Simulation summary

MgBr2 [R-3m] was studied in PBE+D3(BJ), where its bulk elastic modulus equals 20 GPa.
Within PBE, vacancy-ordered double perovskite Rb2SnBr6 is found to have a bulk elastic modulus of 10 GPa. Experiment gives it a bulk modulus of 13.3 GPa (Brillouin scattering / ultrasonics).
Within PBE, ordered AlAs0.5Sb0.5 [R3m, no. 160] is found to have a bulk elastic modulus of 56 GPa.
Sn3N4 [P31c, no. 159] was studied in PBE, where its bulk elastic modulus equals 110 GPa. As measured, Sn3N4 (γ, spinel, Fd-3m) has a bulk modulus of 149 GPa (equation of state).